DFT results

1. CW2 (11-20) surface in #162, 7.8 Å thick: BEEF-vdW density of states N(E) averaged over approximately E_F ± 0.2 eV 0.710 states/eV per atom
2. SnSi3 in Pm: r²SCAN+SOC density of states N(E) averaged over approximately E_F ± 0.4 eV 0.102 states/eV per atom
3. S4SnTi (110) surface in #74, 5.0 Å thick: PET-MAD-S 1.6 (machine-learned potential) surface energy 0.4 J/m²
4. PtO2 in Pa-3: HSE06 hybrid DFT calculated E_g 1.2 eV; vs measured: PtO2 (P-3m1): band gap = 1.3 eV (film, optical)
5. InGaP2 in P3m1, neutral In vacancy, 36-atom cell: DFT (PBEsol) (remark: doubtful) total spin magnetic moment of the cell 0.248 μB, largest single-site spin moment (m_max) 0.050 μB
6. ScW2Al4 in I4/mmm, Zn substituting for Al, 1 in 16: PET-OMat-S (machine-learned potential) substitutional energy 0.4 eV
7. O4Sr2Zr (010) surface in #55, 10.2 Å thick: DFT (PBEsol) calculated E_g^dir 3.171 eV
8. FeMoPt14 in #123, V_Pt^{0} center (site 4 of 5), 32-atom simulation cell: r2SCAN meta-GGA avg. 1NN radial relaxation around the defect (+ outward, − inward) -0.074 Å, maximum host-atom displacement Δr_max 0.087 Å
9. AsRhTi (110) surface in #216, 10.3 Å thick: r2SCAN meta-GGA electron affinity χ 4.0 eV
10. Co3Ni3W2 (10-10) surface in #155, 5.8 Å thick: r²SCAN+rVV10 magnetic moment per atom 0.6 μB/atom
11. S3W in #221: r2SCAN meta-GGA cell parameter a 4.661 Å, theoretical density 4.591 g/cm^3, mean NN distance 2.331 Å, average bond length from S to its 2 closest atoms 2.331 Å
12. Cr3N2 in C2/m, C substituting for N (site 2 of 3), 1 in 18: r2SCAN meta-GGA substitutional energy 0.8 eV
13. Ag4Al2La, (100) surface slab, thickness t ≈ 10 Å (ordered-cell indices): HSEsol calculated E_g 0.0 eV
14. CaSc4Se5 in #12, V_Se^{0} center (next to 6 Sc), 30-atom host supercell, chemical potentials taken from the elemental phases: DFT (PBEsol) formation energy 4.0 eV
15. AgAlSe2SiTe2 in #5: r²SCAN+D3(BJ) (remark: doubtful) m_e* 0.32 m_e
16. MnPt3Si4Sr2 in #115: DFT (PBEsol) C13 94.85 GPa, C33 164.3 GPa, C44 65.35 GPa, largest single-site spin moment (m_max) 2.693 μB, Poisson's ratio (Hill) 0.312